| formula | space group | system | theory | result | experiment |
|---|---|---|---|---|---|
| ST12 germanium | - | - | PBE | density 5.597 g/cm³; mean distance to the nearest neighbour 2.521 Å; lattice constant a 6.025 Å; lattice constant c 7.123 Å; shortest distance from Ge to another atom 2.521 Å | density 5880 kg/m³ (γ, tP12, metastable, decompressed from high pressure), a = 5.927, c = 6.969 Å (simple tetragonal st12 (Ge-III), X-ray diffraction) |
| Mg2ZnCdO4 | P-4m2 | -2% uniaxial deformation along [110] | PET-OMat-S (machine-learned potential) | energy relative to the unstrained cell 0.897 meV/atom; uniaxial stress, positive in tension -1.073 GPa | - |
| Pb3CdSeTe3 | Pmmm | -1.2% uniaxial deformation along [010] | PET-OMat-S (machine-learned potential) | volume 32.1 Å³/atom | - |
| Ba2ZrTiO6 | Fm-3m | - | PBE | volume 14.0 Å³/atom | - |
| ordered Sn0.5Ge0.5Te | - | 2D slab | LDA | hole mass (harmonic mean over directions) 0.081 m_e | - |
| InBN2 | Cm | - | PBEsol | mean electron mass 0.20 m_e | - |
| TaNb4VN6 | P4/mmm | - | PBEsol | computed band gap 0.00 eV | - |
| Ti2Ru3RhAl2 | P4/mmm | +1% (001) biaxial strain | r²SCAN | strain normal to the (001) plane -0.597 % | - |